| formula | symmetry | lab value | functional | remark | result |
|---|---|---|---|---|---|
| BEu2Pd4Pt2 | Imm2 | - | r2SCAN | - | site magnetic moment (max.) 6.58 μ_B; magnetization 1.04 T; magnitude of the spin polarization at the Fermi level 89 %; FM stabilisation energy against the most favourable competing order 2 meV per magnetic atom |
| huntite-type gadolinium iron borate | - | - | r2SCAN+U | - | site magnetic moment (max.) 6.88 μ_B; magnetization 0.00 T; FM stabilisation energy against the most favourable competing order -15 meV per magnetic atom |
| NiMn2TiO6 | R3 | - | r2SCAN+rVV10 | - | site magnetic moment (max.) 3.92 μ_B; magnetization 0.00 T; FM stabilisation energy against the most favourable competing order -83 meV per magnetic atom |
| La2Ni2O5 | C2/c | - | r2SCAN | - | site magnetic moment (max.) 1.52 μ_B; magnetization 0.00 T; FM stabilisation energy against the most favourable competing order -39 meV per magnetic atom |
| CuGaLa2O6 | R-3 | - | r2SCAN | - | site magnetic moment (max.) 0.99 μ_B; magnetization 0.00 T; FM stabilisation energy against the most favourable competing order -47 meV per magnetic atom |
| CoCs2O5Si | Aem2 | - | r2SCAN | - | site magnetic moment (max.) 2.73 μ_B; magnetization 0.00 T; FM stabilisation energy against the most favourable competing order -316 meV per magnetic atom |
| cubic TlMnCl3 | Pm-3m | TlMnCl3 (phase not stated): ordered moment = 4.7 μB (for Mn, 77 K) | PBE+U | - | site magnetic moment (max.) 4.47 μ_B; magnetization 0.00 T; FM stabilisation energy against the most favourable competing order -26 meV per magnetic atom |
| K2MnO7V2 | P-42_1m | - | r2SCAN+U | the magnetic order is undecided | site magnetic moment (max.) 4.01 μ_B; magnetization 0.00 T; FM stabilisation energy against the most favourable competing order -1 meV per magnetic atom |
| Pa2GeAsTe2 | P42/mmc | - | r2SCAN | - | site magnetic moment (max.) 0.56 μ_B; magnetization 0.00 T; magnitude of the spin polarization at the Fermi level 0.0 %; FM stabilisation energy against the most favourable competing order -11 meV per magnetic atom |
| perovskite barium uranate(IV) | Pnma | - | r2SCAN | - | site magnetic moment (max.) 1.64 μ_B; magnetization 0.27 T; FM stabilisation energy against the most favourable competing order 9 meV per magnetic atom |
| NiSc2Si2 | C2/m | - | PBE | - | site magnetic moment (max.) 0.13 μ_B; magnetization 0.06 T; magnitude of the spin polarization at the Fermi level 16 %; FM stabilisation energy against the most favourable competing order 6 meV per magnetic atom |
| Gd4Pt3Sb2 | Amm2 | - | PBE | - | site magnetic moment (max.) 6.95 μ_B; magnetization 0.75 T; magnitude of the spin polarization at the Fermi level 8 %; FM stabilisation energy against the most favourable competing order -131 meV per magnetic atom |
| MnN4Nb3 | Pm-3m | - | r2SCAN | - | site magnetic moment (max.) 3.67 μ_B; magnetization 0.49 T; magnitude of the spin polarization at the Fermi level 8 %; FM stabilisation energy against the most favourable competing order 55.9 meV per magnetic atom |
| La2MnO6V | P2_1/c | - | r2SCAN | - | site magnetic moment (max.) 3.93 μ_B; magnetization 0.57 T; FM stabilisation energy against the most favourable competing order 1 meV per magnetic atom |
| Cl7CrLiMo | Pc | - | r2SCAN | - | site magnetic moment (max.) 2.68 μ_B; magnetization 0.13 T; FM stabilisation energy against the most favourable competing order -92.6 meV per magnetic atom |
| iron selenide | Pnma | - | r2SCAN | - | site magnetic moment (max.) 3.22 μ_B; magnetization 0.00 T; magnitude of the spin polarization at the Fermi level 0.0 %; FM stabilisation energy against the most favourable competing order -200 meV per magnetic atom |
| Al6CeCu3 | P-6m2 | - | PBE | - | site magnetic moment (max.) 0.54 μ_B; magnetization 0.05 T; magnitude of the spin polarization at the Fermi level 41 %; FM stabilisation energy against the most favourable competing order 2 meV per magnetic atom |
| CMn2O4 | Cc | - | r2SCAN+U | - | site magnetic moment (max.) 4.10 μ_B; magnetization 0.00 T; FM stabilisation energy against the most favourable competing order -48 meV per magnetic atom |
| cesium manganese bromide | P6_3/mmc | ordered moment = 3.3 μB (for Mn, neutron diffraction) | r2SCAN+U+rVV10 | - | site magnetic moment (max.) 4.54 μ_B; magnetization 0.00 T; FM stabilisation energy against the most favourable competing order -25 meV per magnetic atom |
| LiMnF3 | P21 | - | r2SCAN | - | site magnetic moment (max.) 4.18 μ_B; magnetization 0.50 T; FM stabilisation energy against the most favourable competing order -15 meV per magnetic atom |
| technetium tetrachloride | Cmmm | - | r2SCAN+rVV10 | - | site magnetic moment (max.) 1.93 μ_B; magnetization 0.00 T; FM stabilisation energy against the most favourable competing order -8.8 meV per magnetic atom |
| Cs2F6PdZn | Fm-3m | - | r2SCAN | - | site magnetic moment (max.) 1.42 μ_B; magnetization 0.00 T; FM stabilisation energy against the most favourable competing order -20 meV per magnetic atom |
| RhAs2O6 | C2/m | - | r2SCAN | - | site magnetic moment (max.) 0.71 μ_B; magnetization 0.00 T; FM stabilisation energy against the most favourable competing order -8 meV per magnetic atom |
| LiO8U3 | Amm2 | - | r2SCAN | - | site magnetic moment (max.) 0.89 μ_B; magnetization 0.00 T; FM stabilisation energy against the most favourable competing order -8 meV per magnetic atom |